When a neutral C-on-Si antisite (site 3 of 5) in SnSi5C6 (space group P3m1) (48-atom cell) is calculated with GGA-PBE, the average outward relaxation of the first-neighbor shell around the defect is -0.187 angstrom and the greatest distance moved by any host atom is 0.223 angstrom.

We ran GGA-PBEsol on a (11$\bar{2}$0) thin film of calcium aluminum silicide (CaAl$_2$Si$_2$) (~8 Å thick, outermost Ca replaced by Sr) and found that its theoretical smallest direct gap is 0.583 eV.

We ran PET-OMAD-S (machine-learned potential) on S substituting for C in MgCNi3 (space group Pm-3m) (1 in 8) and found that its ΔE$_{sub}$ is -0.29 eV.

When a (110) slab of orthorhombic titanium vanadium silicide (TiVSi$_4$) (space group F222) (8.1 Å thick film) is calculated with GGA-PBE, the work function is 4.13 eV.

We ran HSE06@PBE on rhombohedral MoSeTe (space group R3m) and found that its theoretical smallest direct gap is 1.840 eV.

We ran r²SCAN on As replacing S (5-fold site) in tetragonal barium copper mercury sulfide (Ba$_2$CuHgS$_4$) (space group P4/mmm) (1 in every 16 substituted) and found that its cell length a is 4.569 angstrom, its lattice constant c is 11.16 angstrom, its mean distance between the dopant and the closest atom is 2.431 angstrom and its relative variation of the volume per atom is -0.571 %.

When the neutral Ta self-interstitial in trigonal tantalum tungsten molybdenum phosphide (TaWMoP$_3$) (space group P3m1) (periodic cell with 24 atoms) is calculated with WC, the average DOS within approximately ±0.4 eV of the Fermi level is 0.453 states/eV per atom.

We ran GGA-PBEsol on a (010) slab of orthorhombic cadmium mercury telluride (CdHg$_2$Te$_3$) (space group Imm2) (13.8 Å thick film) and found that its E$_{vac}$ − E$_{CBM}$ is 4.42 eV.

We ran r²SCAN on a (10$\bar{1}$1) slab of trigonal calcium zinc antimonide (CaZn$_2$Sb$_2$) (space group P$\bar{3}$m1) (3.5 Å thick film) and found that its ionization energy is 4.47 eV.

When the (010) surface of BaSnS2 (space group P21/c) (12.0 Å film) is calculated with r²SCAN, the E$_{vac}$ − E$_{CBM}$ is 1.76 eV.

We ran r²SCAN on neutral H in an interstitial position in benitoite (BaTiSi$_3$O$_9$) (periodic cell with 28 atoms) and found that its total spin moment per cell is 1 μB and its largest local spin magnetic moment μ$_{spin}$ is 0.673 μB.

We ran GGA-PBEsol on tetragonal niobium hafnium oxide (Nb$_2$HfO$_6$) (space group P4$_2$/mnm) and found that its cell length a is 4.895 angstrom, its lattice constant c is 8.956 angstrom, its crystallographic density D$_x$ is 7.123 g cm⁻³, its average distance from each atom to its closest neighbor is 2.005 angstrom and its minimum distance between any two atoms is 1.997 angstrom.

We ran PET-OMAD-S (machine-learned potential) on trigonal TaTi$_2$Si$_3$C$_6$ (space group P3m1) and found that its elastic stiffness coefficient c$_{44}$ is 49.59 GPa and its Poisson's ratio (Hill) is 0.307.

As measured, the (10-10) surface of GaN (P63mc) has an electron affinity of 4.06 eV ((10-10) face, scanning tunnelling spectroscopy in vacuum). We ran revPBE on the (10-10) surface of wurtzite GaN (space group P63mc) (11.2 Å film) and found that its E$_{vac}$ − E$_{CBM}$ is 3.82 eV.

We ran PBE+D3(BJ) on the neutral S self-interstitial in trigonal ordered GaSe$_{0.5}$S$_{0.5}$ (space group P$\bar{3}$m1) (32-site supercell, all Δμ = 0 relative to the elemental phases) and found that its energy of formation is 0.23 eV.

When a (11$\bar{2}$0) slab of trigonal Zn$_3$SSe$_2$ (space group P3m1) (4.0 Å thick film) is calculated with GGA-PBE, the E$_{vac}$ − E$_{CBM}$ is 3.39 eV.

When monoclinic iridium zinc aluminum boride (Ir$_4$ZnAlB$_4$) (space group C2/m) is calculated with GGA-PBEsol, the average DOS within approximately ±0.2 eV of the Fermi level is 0.210 states/eV per atom, the polycrystalline shear modulus in the Voigt-Reuss-Hill approximation is 119.8 GPa and the Young's modulus (Voigt–Reuss–Hill average) is 311.1 GPa.

We ran r²SCAN on a (100) slab of orthorhombic hafnium zirconium nitride (HfZrN) (space group Cmmm) (3.7 Å thick film) and found that its average DOS within approximately ±0.2 eV of the Fermi level is 0.771 states/eV per atom.

We ran optB88-vdW on a (101) slab of tetragonal LaSbTe (space group P4/nmm) (7.9 Å thick film) and found that its ionization energy is 5.20 eV.

Experiment gives GaS (3-layer polytype, R-3m) a band gap of 2.55 eV (film, room-temperature photoluminescence). We ran LDA on a sheet of GaS (space group R-3m) (2 layers) and found that its theoretical smallest direct gap is 1.802 eV.

When monoclinic aluminum niobium telluride (AlNbTe$_4$) (space group P2/m) is calculated with PBE+D3(BJ), the volume is 26.5 Å^3/atom.

We ran HSE06@PBE on a (110) slab of tetragonal ordered SrSe$_{0.5}$S$_{0.5}$ (space group P4/mmm) (6.2 Å thick film) and found that its theoretical smallest direct gap is 3.684 eV.

We ran GGA-PBE on a (010) slab of monoclinic copper(II) fluoride (7.0 Å thick film) (remark: doubtful) and found that its γ$_{surf}$ is 0.56 J m-2.

When a neutral Tl monovacancy in rhombohedral thallium bismuth sulfide (space group R$\bar{3}$m) (28-site supercell, all Δμ = 0 relative to the elemental phases) is calculated with GGA-PBEsol, the energy of formation is 1.33 eV.